Simulation summary

| crystal | space group | system | theory | result | lab value |
|---|---|---|---|---|---|
| BaPbHf2O6 | Amm2 | - | DFT (PBEsol) | calculated density 9.328 g/cm3; average nearest-neighbour interatomic distance 2.174 Å; unit cell dimension a 4.129 Å; b-axis length 8.294 Å; c-axis lattice parameter 8.292 Å; average Ba-site bond length (8 nearest neighbors) 2.874 Å | - |
| SrMg2Pb | P4/mmm | - | DFT (PBEsol) | calculated density 4.824 g/cm3; average nearest-neighbour interatomic distance 3.276 Å; unit cell dimension a 3.944 Å; c-axis lattice parameter 7.600 Å; average Pb-site bond length (8 nearest neighbors) 3.207 Å | - |
| SiTi | I-4m2 | - | DFT (PBE) | calculated density 3.935 g/cm3; average nearest-neighbour interatomic distance 2.518 Å; unit cell dimension a 4.849 Å; c-axis lattice parameter 2.726 Å; average Ti-site bond length (6 nearest neighbors) 2.588 Å | SiTi (orthorhombic, Pnma): density = 4.32 g/cm³ (theoretical density) |
| Ba3Pb2O7 | I4/mmm | - | DFT (PBEsol) | calculated density 7.774 g/cm3; average nearest-neighbour interatomic distance 2.285 Å; unit cell dimension a 4.306 Å; c-axis lattice parameter 21.62 Å; average Pb-site bond length (6 nearest neighbors) 2.152 Å | - |
| CuRuMoNi | F-43m | - | DFT (PBEsol) | calculated density 10.33 g/cm3; average nearest-neighbour interatomic distance 2.554 Å; unit cell dimension a 5.899 Å; average Mo-site bond length (8 nearest neighbors) 2.554 Å | - |
| TaPtS4 | P2/m | - | PBE+D3(BJ) | calculated density 7.317 g/cm3; average nearest-neighbour interatomic distance 2.428 Å; unit cell dimension a 5.477 Å; b-axis length 3.497 Å; c-axis lattice parameter 5.975 Å; angle β between the conventional lattice vectors a and c 90.47 deg | - |
| ScGaTe2H2 | Pmm2 | - | DFT (PBEsol) | calculated density 5.856 g/cm3; average nearest-neighbour interatomic distance 2.216 Å; unit cell dimension a 3.352 Å; b-axis length 4.017 Å; c-axis lattice parameter 7.833 Å; average Sc-site bond length (2 nearest neighbors) 1.890 Å | - |
| Zr2SeTe3 | Pm | - | r2SCAN+D3(BJ) | calculated density 5.884 g/cm3; average nearest-neighbour interatomic distance 2.793 Å; unit cell dimension a 6.814 Å; b-axis length 3.934 Å; c-axis lattice parameter 13.74 Å; angle β between the conventional lattice vectors a and c 99.13 deg | - |
| Sr2PbNbO6 | P4mm | - | r2SCAN meta-GGA | calculated density 6.201 g/cm3; average nearest-neighbour interatomic distance 2.147 Å; unit cell dimension a 4.093 Å; c-axis lattice parameter 9.133 Å; shortest Pb–X distance (X any atom) 2.145 Å | - |
| ZrSi5C5Sn | Cm | - | DFT (PBEsol) | calculated density 4.454 g/cm3; average nearest-neighbour interatomic distance 1.937 Å; unit cell dimension a 15.21 Å; b-axis length 3.088 Å; c-axis lattice parameter 7.463 Å; angle β between the conventional lattice vectors a and c 119.2 deg | - |
| wurtzite AlP | P63mc | - | DFT (PBEsol) | calculated density 2.351 g/cm3; average nearest-neighbour interatomic distance 2.367 Å; unit cell dimension a 3.862 Å; c-axis lattice parameter 6.340 Å; average Al-site bond length (4 nearest neighbors) 2.369 Å | AlP (cubic, F-43m): density = 2.4 g/cm³ (300 K) |
| KLaTi2O6 | Pmm2 | - | r2SCAN meta-GGA | calculated density 5.140 g/cm3; unit cell dimension a 3.900 Å; b-axis length 7.829 Å; c-axis lattice parameter 3.912 Å; average Ti-site bond length (6 nearest neighbors) 1.963 Å | - |
| rutile GeO2 | - | relaxed from the Pnnm structure | PBE+D3(BJ) | calculated density 6.037 g/cm3; average nearest-neighbour interatomic distance 1.895 Å; unit cell dimension a 4.455 Å; c-axis lattice parameter 2.900 Å; shortest Ge–X distance (X any atom) 1.895 Å | density = 6.28 g/cm³ (argutite, from X-ray cell), a = 4.403, c = 2.866 Å (rutile) |
| TaWMoN3 | Amm2 | - | r2SCAN meta-GGA | calculated density 13.37 g/cm3; average nearest-neighbour interatomic distance 2.184 Å; unit cell dimension a 2.878 Å; b-axis length 2.888 Å; c-axis lattice parameter 15.02 Å; average N-site bond length (6 nearest neighbors) 2.203 Å | - |
| Zr2CuSe4 | Fd-3m | +0.5% (110) biaxial strain | DFT (PBEsol) | calculated density 5.918 g/cm3; average nearest-neighbour interatomic distance 2.450 Å; shortest Se–X distance (X in the first shell) 2.353 Å; maximum first-shell bond length around selenium 2.354 Å; out-of-plane strain normal to (110) -0.573 % | - |
| Ga3Sb2N | Cc | - | DFT (PBEsol) | calculated density 6.099 g/cm3; average nearest-neighbour interatomic distance 2.195 Å; unit cell dimension a 6.771 Å; b-axis length 11.88 Å; c-axis lattice parameter 6.613 Å; angle β between the conventional lattice vectors a and c 107.2 deg | - |
| SrMg2Al2 | Cm | - | DFT (PBE) | calculated density 2.430 g/cm3; average nearest-neighbour interatomic distance 2.893 Å; unit cell dimension a 13.38 Å; b-axis length 4.352 Å; c-axis lattice parameter 10.20 Å; angle β between the conventional lattice vectors a and c 118.9 deg | - |
| TaPtTe4 | P2/m | - | PBE+D3(BJ) | calculated density 9.435 g/cm3; average nearest-neighbour interatomic distance 2.736 Å; unit cell dimension a 5.820 Å; b-axis length 3.843 Å; c-axis lattice parameter 6.978 Å; angle β between the conventional lattice vectors a and c 91.19 deg | - |
| SnIn2Se4 | I-4m2 | - | r2SCAN meta-GGA | calculated density 5.978 g/cm3; average nearest-neighbour interatomic distance 2.704 Å; unit cell dimension a 5.782 Å; c-axis lattice parameter 11.04 Å; average In-site bond length (6 nearest neighbors) 2.823 Å | - |
| Be2InN2Cl | P-6m2 | - | DFT (PBE) | calculated density 4.782 g/cm3; average nearest-neighbour interatomic distance 1.978 Å; unit cell dimension a 3.062 Å; c-axis lattice parameter 8.397 Å; average In-site bond length (6 nearest neighbors) 2.362 Å | - |
| SrZnSi2O6 | C2/c | - | DFT (PBEsol) | calculated density 4.347 g/cm3; average nearest-neighbour interatomic distance 1.755 Å; unit cell dimension a 9.896 Å; b-axis length 9.245 Å; c-axis lattice parameter 5.279 Å; angle β between the conventional lattice vectors a and c 105.1 deg | - |
| ZnGeO2 | P4mm | - | rev-vdW-DF2 | calculated density 4.692 g/cm3; average nearest-neighbour interatomic distance 2.022 Å; unit cell dimension a 3.789 Å; c-axis lattice parameter 4.192 Å; average Zn-site bond length (4 nearest neighbors) 1.991 Å | - |
| NbSnO4 | R-3m | - | DFT (PBEsol) | calculated density 7.100 g/cm3; average nearest-neighbour interatomic distance 2.120 Å; unit cell dimension a 3.585 Å; c-axis lattice parameter 17.37 Å; average Nb-site bond length (8 nearest neighbors) 2.134 Å | - |
| zinc-blende ZnTe | - | -3% (110) biaxial strain | DFT (PBE) | calculated density 5.643 g/cm3; average nearest-neighbour interatomic distance 2.629 Å; shortest Te–X distance (X in the first shell) 2.629 Å; maximum first-shell bond length around tellurium 2.660 Å; out-of-plane strain normal to (110) 2.286 % | unstrained ZnTe (F-43m): density = 5.64 g/cm³ (300 K) |
| ZnHF | F-43m | - | DFT (PBEsol) | calculated density 4.883 g/cm3; average nearest-neighbour interatomic distance 2.113 Å; unit cell dimension a 4.879 Å; average Zn-site bond length (8 nearest neighbors) 2.113 Å | - |
| Al3O4 | Fd-3m | - | DFT (PBEsol) | calculated density 3.518 g/cm3; average nearest-neighbour interatomic distance 1.947 Å; unit cell dimension a 8.180 Å; avg. 1NN shell distance (Al site) 1.948 Å | - |
| orthorhombic BaPbO3 | - | - | DFT (PBE) | calculated density 7.936 g/cm3; average nearest-neighbour interatomic distance 2.306 Å; unit cell dimension a 6.120 Å; b-axis length 8.655 Å; c-axis lattice parameter 6.202 Å; average Pb-site bond length (6 nearest neighbors) 2.212 Å | a = 6.007, b = 8.476, c = 6.063 Å (diffraction, on the paper's own axes); BaPbO3 (perovskite type): density = 8.352 g/cm³ (X-ray cell volume) |
| W2TiSi3 | Cm | - | r2SCAN meta-GGA | calculated density 9.511 g/cm3; average nearest-neighbour interatomic distance 2.540 Å; unit cell dimension a 9.011 Å; b-axis length 3.294 Å; c-axis lattice parameter 6.071 Å; angle β between the conventional lattice vectors a and c 104.5 deg | - |
| Li2HfO3 | C2/c | - | DFT (PBE) | calculated density 6.553 g/cm3; average nearest-neighbour interatomic distance 2.066 Å; unit cell dimension a 5.439 Å; b-axis length 8.996 Å; c-axis lattice parameter 5.409 Å; angle β between the conventional lattice vectors a and c 113.0 deg | Li2HfO3 (Cc): density = 6.54 g/cm³ (directly measured, not X-ray density) |
| CrMoCN | Cm | - | DFT (PBEsol) | calculated density 7.636 g/cm3; average nearest-neighbour interatomic distance 1.979 Å; unit cell dimension a 5.481 Å; b-axis length 2.841 Å; c-axis lattice parameter 5.411 Å; angle β between the conventional lattice vectors a and c 116.1 deg | - |
| PbZnSSe | P-6m2 | - | rev-vdW-DF2 | calculated density 5.423 g/cm3; average nearest-neighbour interatomic distance 2.535 Å; unit cell dimension a 3.927 Å; c-axis lattice parameter 17.59 Å; average Pb-site bond length (3 nearest neighbors) 2.791 Å | - |
| BaCO3 | R32 | - | DFT-LDA | calculated density 4.054 g/cm3; average nearest-neighbour interatomic distance 1.556 Å; unit cell dimension a 5.299 Å; c-axis lattice parameter 9.970 Å; shortest Ba–X distance (X any atom) 2.639 Å | BaCO3 (witherite, Pnma): density = 4.29 g/cm³ |